## HfPbTl$_{2}$Se$_{4}$ (space group C2/c, no. 15)
r2SCAN+rVV10 results
formation energy from the elements: -0.95 eV per atom

## NaYNiRuO6 (space group Pc)
r2SCAN+U results
D$_{calc}$: 5.56 g/cm^3

## Si$_{2}$O$_{3}$Cl$_{2}$ (space group P321, no. 150)
vdW-DF-cx results
area-normalized exfoliation energy: 7.2 meV/Å^2

## TaK$_{3}$Se$_{4}$ (space group I$\bar{4}$3m, no. 217)
r2SCAN+rVV10 results
energy change ΔE on giving off solid Se: 1.83 eV per atom
mass of selenium liberated in step 1 relative to initial sample mass: 32.1 %

## HgCsBrCl$_{2}$ (space group I4/mcm, no. 140)
r2SCAN+rVV10 results
volume per atom: 31.9 Å³/atom

## manganosite (MnO)
r2SCAN+U results
bulk modulus: 161 GPa
measured: bulk modulus 149 GPa (300 K, adiabatic)

## Bi$_{2}$AuBa$_{2}$Li (space group P$\bar{6}$m2, no. 187)
HSE results
D$_{calc}$: 7.49 g/cm^3
energy relative to competing phases: 2 meV atom⁻¹

## FeCoCs$_{3}$O$_{5}$ (space group Pm, no. 6)
PBE+U results
net magnetic moment μ: 0.00 Bohr magnetons per atom

## defect chalcopyrite In$_{2}$HgSe$_{4}$
GGA-PBE results
formation energy from the elements: -0.47 eV per atom

## Co$_{6}$P (space group P4/mmm, no. 123)
r²SCAN results
D$_{calc}$: 8.20 g/cm^3
energy relative to competing phases: 156 meV atom⁻¹
energy of cohesion: 4.57 eV per atom
total density of states (TDOS) at E$_{F}$: 0.93 per eV per atom

## Sc4Be3Ge4 (space group P-6m2)
r²SCAN results
D$_{calc}$: 4.51 g/cm^3
energy relative to competing phases: 68 meV atom⁻¹
energy of cohesion: 4.54 eV per atom
total density of states (TDOS) at E$_{F}$: 0.51 per eV per atom

## HgSrO$_{2}$ (space group P2/c, no. 13)
r²SCAN results
volume per atom: 18.8 Å³/atom
measured: HgSrO2 (P3221): volume 20.14 Å³/atom (diffraction)

## Re$_{2}$SrN$_{4}$ (space group Cmm2, no. 35)
r²SCAN results
calculated electronic band gap: 0.37 eV

## Tl2HgHfS4 (space group I-42m)
r2SCAN+rVV10 results
volume per atom: 25.2 Å³/atom

## PdCu$_{2}$O$_{3}$ (space group C2/c, no. 15)
r²SCAN results
D$_{calc}$: 6.89 g/cm^3
energy of cohesion: 4.13 eV per atom

## Li$_{3}$PO$_{4}$ (space group I$\bar{4}$2m, no. 121)
r2SCAN0 results
net magnetic moment μ: 0.00 Bohr magnetons per atom

## Au$_{4}$Cu$_{2}$Ho (space group I4/mmm, no. 139)
r²SCAN results
volume per atom: 17.4 Å³/atom

## TaAcO$_{4}$ (space group I4$_{1}$/a, no. 88)
GGA-PBE results
volume per atom: 15.6 Å³/atom

## CaMn2N2 (space group I-4m2)
r²SCAN results
net magnetic moment μ: 0.00 Bohr magnetons per atom

## MnTa2O6 (space group Pbcn)
r2SCAN+U results
formation energy from the elements: -3.00 eV per atom

## MgCd2TeO6 (space group R3)
HSEsol results
calculated direct band gap: 3.40 eV
D$_{calc}$: 6.91 g/cm^3
energy relative to competing phases: 15 meV atom⁻¹

## cobaltkieserite (CoSO$_{4}$·H$_{2}$O)
r2SCAN+U+rVV10 results
maximum spin polarization of the current over all directions: 0.0 %
maximum altermagnetic splitting ΔE$_{max}$: 0.00 eV
average AM spin splitting: 0.000 eV
energy of the lowest non-altermagnetic order relative to the lowest altermagnetic order: -2.4 meV per magnetic atom

## Hf$_{2}$ULiN$_{4}$ (space group I4/mmm, no. 139)
r²SCAN results
D$_{calc}$: 11.39 g/cm^3
energy of cohesion: 6.46 eV per atom
total density of states (TDOS) at E$_{F}$: 0.38 per eV per atom

## AcNiSn (space group Pnma), no spin
r²SCAN results
D$_{calc}$: 9.21 g/cm^3
energy of cohesion: 4.34 eV per atom
total density of states (TDOS) at E$_{F}$: 0.766 per eV per atom